Ba₂IrCu [R3m]; optB86b-vdW; total magnetic moment per atom: 0.00 Bohr magnetons per atom
La2GaAlO6 [R-3]; HSE06 hybrid DFT; theoretical E_g (direct): 5.96 eV; theoretical electronic band gap E_g with SOC included: 5.89 eV; ρ_calc: 6.92 g/cm^3; energy relative to competing phases: 12 meV atom⁻¹
RbOsO₄ [Pbcn]; r2SCAN+rVV10; maximum local moment m_max: 0.30 μB; saturation magnetic polarisation J_s: 0.00 T; energy gain of the FM state over the most stable alternative spin configuration: -3.4 meV per magnetic atom
TaWO₅ [C2/c]; r2SCAN+U; maximum local moment m_max: 0.41 μB; saturation magnetic polarisation J_s: 0.00 T; energy gain of the FM state over the most stable alternative spin configuration: -6 meV per magnetic atom
Ru₅Al₇Si [I4mm], (001) surface plane; r2SCAN meta-GGA; surface energy γ: 1.56 J m-2
LaPdPt2 [R-3m], (0001) surface; DFT (PBEsol); surface energy γ: 1.41 J m-2
Na3Al3Sb4 [I-43d], neutral Al vacancy; r2SCAN+rVV10; change in total cell magnetization due to one vacancy: 2.99 μB
chalcopyrite AgGaS₂; HSE06+D3; total magnetic moment per atom: 0.00 Bohr magnetons per atom
LiBa2AgTe2F2 [P-4m2]; the Bethe-Salpeter equation (on r2SCAN's bands); lowest singlet exciton binding energy from the Bethe–Salpeter equation: 0.187 eV; splitting between the lowest singlet and the lowest bright exciton: 0.000 meV; E(first non-dark singlet) − E(S_1): 0.000 meV; total oscillator strength f_tot of the first bright exciton: 0.85 per nm³; oscillator strength of the first bright exciton along its strongest polarization direction: 1.3 per nm³; exciton singlet–triplet splitting: 31.8 meV
Sc5Pt2In4 [Pbam], (111) surface; r2SCAN meta-GGA; surface energy γ: 1.41 J m-2
Ti4GaGe [Pmma]; r2SCAN meta-GGA; volume per atom: 15.8 Å³/atom
Mo3Co2Si3 [Pm]; r2SCAN meta-GGA; ρ_calc: 8.18 g/cm^3; energy relative to competing phases: 77 meV atom⁻¹; atomisation energy per atom: 5.39 eV atom⁻¹; total density of states (TDOS) at E_F: 0.52 per eV per atom
YTa3O9 [P21/m]; r2SCAN meta-GGA; self-trapped hole (STH) binding energy: 1.02 eV; self-trapped hole level depth: 2.44 eV
MgCO₃ [Cmcm]; HSE06 hybrid DFT; theoretical band gap: 6.37 eV
BaSb2(PO4)4 [R-3]; r2SCAN+rVV10; modulus of elasticity in shear: 49 GPa; tensile modulus: 113 GPa
Ba₃Nb₄O₁₂ [Im-3m]; r2SCAN meta-GGA; bulk modulus B_0: 192 GPa
Cu₃Be₈Si [R3m]; r2SCAN meta-GGA; ρ_calc: 4.49 g/cm^3; atomisation energy per atom: 3.93 eV atom⁻¹; total density of states (TDOS) at E_F: 0.209 per eV per atom
Cs₃(H₂S)₃(SeH)₂Br [Cm]; HSE06 hybrid DFT; theoretical E_g (direct): 4.24 eV; theoretical electronic band gap E_g with SOC included: 4.13 eV; ρ_calc: 2.51 g/cm^3; energy relative to competing phases: 14 meV atom⁻¹
CaMg2Te3 [P63/mmc]; HSE06 hybrid DFT; theoretical E_g (direct): 2.90 eV
Sr4AsTe2Br [I4/mmm], neutral Br vacancy; r2SCAN+rVV10; change in total cell magnetization due to one vacancy: 1 μB
Al3PSe3 [Pmm2]; HSE06 hybrid DFT; theoretical E_g (direct): 2.04 eV
Mg2Au3TaO6 [C2/m]; G0W0 with spin-orbit coupling; theoretical band gap: 2.00 eV
Ba₁₈NiHf₈O₃₆ [I4/mmm]; r2SCAN meta-GGA; ρ_calc: 7.27 g/cm^3; energy relative to competing phases: 13 meV atom⁻¹; atomisation energy per atom: 6.36 eV atom⁻¹
Ca₂MgWO₆ [R3]; r2SCAN+U; volume per atom: 11.7 Å³/atom; vs experimental value: Ca2MgWO6 (P21/c): volume 11.60 Å³/atom (293 K, diffraction)